Ba2Lu2O5 (Ima2), -0.75% biaxial strain in the (100) plane by r2SCAN => volume 17.7 Å³/atom
LiPtSn (F-43m) by MACE-MPA-0 (machine-learned potential) => lowest optical phonon frequency at Γ (imaginary shown as negative) 137.4 1/cm
NaAgTlAlS4 (I-4), on the lattice of CuAgTlAlS4 by mBJ => conduction-band effective mass 0.53 m0
cubic AlLaO3 (Pm-3m) by HSE06 => calculated E_gap 4.89 eV; vs observed: AlLaO3 (perovskite): band gap 5.6 eV (d-state bandgap)
tetragonal AuAg4Zn4 intermetallic (I4/mmm) by mBEEF => volume 15.8 Å³/atom
1:2 ordered perovskite Ta2MgBa3O9 by AM05 => volume 13.6 Å³/atom; vs observed: volume 13.65 Å³/atom (diffraction)
orthorhombic GaIn3As2Sb2 (Pmm2) by PBEsol => G_Hill 24.64 GPa, E_VRH 63.59 GPa, isotropic Poisson ratio (VRH) 0.290, calculated Vickers hardness (empirical relation) 3.721 GPa, speed of sound (longitudinal, polycrystalline) 3.855 km s⁻¹, transverse elastic wave velocity in the polycrystal 2.095 km s⁻¹
tetragonal W2MoGa2 intermetallic (P4/mbm) by TPSS => calculated E_gap 0.00 eV
ε-TeI4 by rev-vdW-DF2 (remark: doubtful) => harmonic average of the effective mass of holes over crystal directions 1.644 m0
orthorhombic calcium lanthanum yttrium oxide Ca2La3YO8 (Amm2) by PBEsol => conduction-band effective mass 0.63 m0
orthorhombic Pt2GaSn intermetallic (Fdd2) by optB88-vdW (remark: doubtful: it includes the strain energy of another functional's geometry) => formation energy from the elements -0.46 eV atom⁻¹
hexagonal ScB2N3 (P-6m2) by r2SCAN+rVV10 => density of states within about 0.4 eV of the Fermi energy 0.395 states/eV per atom
rhombohedral AlGa4BN6 (R3) by HLE17 => conduction-band effective mass 0.27 m0
monoclinic Ir7Ga3 intermetallic (C2/m) by MACE-MPA-0 (machine-learned potential) => formation energy from the elements -0.06 eV atom⁻¹
Ag3CoCu6Al2 (Cm) by r2SCAN => volume 13.4 Å³/atom
Hg2GaAlCl4 (Cm) by PET-OMat-S (machine-learned potential) => formation energy from the elements -1.11 eV atom⁻¹
orthorhombic vanadium titanium tantalum germanide VTiTaGe3 (Imm2) by rev-vdW-DF2 => volume 17.2 Å³/atom
ilmenite TiNiO3, at 8 gigapascals by PBEsol+SOC => maximum local spin moment 1.484 μB, max. abs. orbital moment on a single atom 0.137 μB; vs observed: TiNiO3 (R-3) at ambient pressure: ordered moment 2.25 μB (powder, for Ni, neutron diffraction)
Na2CuF4 (P21/c), +2.4% biaxial strain in the (010) plane by PBEsol => maximum local spin moment 0.700 μB, E(ε) − E(0) 2.815 meV atom⁻¹, average in-plane stress (tensile positive) 1.723 GPa
monoclinic C26H12F2N2O4 (P21/c), at 2 gigapascals by rVV10 => calculated E_gap 1.31 eV
hexagonal tungsten molybdenum selenide W2MoSe6 (P-6m2), biaxially strained by -1.5% in the (0001) plane by HSE06+D3 => calculated smallest direct gap 1.993 eV, harmonic average of the effective mass of holes over crystal directions 0.573 m0, E(ε) − E(0) 7.426 meV atom⁻¹, average in-plane stress (tensile positive) -3.816 GPa
hexagonal calcium nickel silicide CaNi3Si2 (P6/mmm) by r2SCAN => density of states within about 0.2 eV of the Fermi energy 0.598 states/eV per atom
rhombohedral VCu3S3Te (R3m) by r2SCAN => Debye temperature from elastic wave velocities 287.1 K
tetragonal Ti4PtAl5 intermetallic (P4/mmm) by PET-OMat-S (machine-learned potential) => volume 16.0 Å³/atom
trigonal Nb2Sn3SSe9 (P3m1) by TM => density of states within about 0.4 eV of the Fermi energy 0.293 states/eV per atom
ZrTiTe6 (P-1) by r2SCAN+D3(BJ) => formation energy from the elements -0.70 eV atom⁻¹
monoclinic hafnium platinum nickel silicide Hf2PtNiSi4 (Pm) by PET-OMat-S (machine-learned potential) => G_Hill 52.26 GPa, E_VRH 140.7 GPa, isotropic Poisson ratio (VRH) 0.346, speed of sound (longitudinal, polycrystalline) 4.716 km s⁻¹, transverse elastic wave velocity in the polycrystal 2.288 km s⁻¹, Debye temperature from elastic wave velocities 310.1 K
FePt6Ni (P4/mmm), +2% biaxial strain in the (001) plane by SCAN+rVV10 => net magnetization 0.73 μ_B/atom
BaLaCuS2Se (Cmcm), +3% biaxial strain in the (100) plane, other dimensions held by HSE06 => calculated smallest direct gap 2.218 eV
hexagonal manganese zinc germanide Mn3ZnGe2 (P6/mmm) by LDA (remark: doubtful) => bulk modulus B 164 GPa
triclinic ordered Sr0.25Ca1.75Ni (P1), biaxially strained by +3% in the (100) plane by HSE06 => calculated E_gap 0.00 eV
La5Ga4 (C2/m) by HISS => calculated E_gap 0.00 eV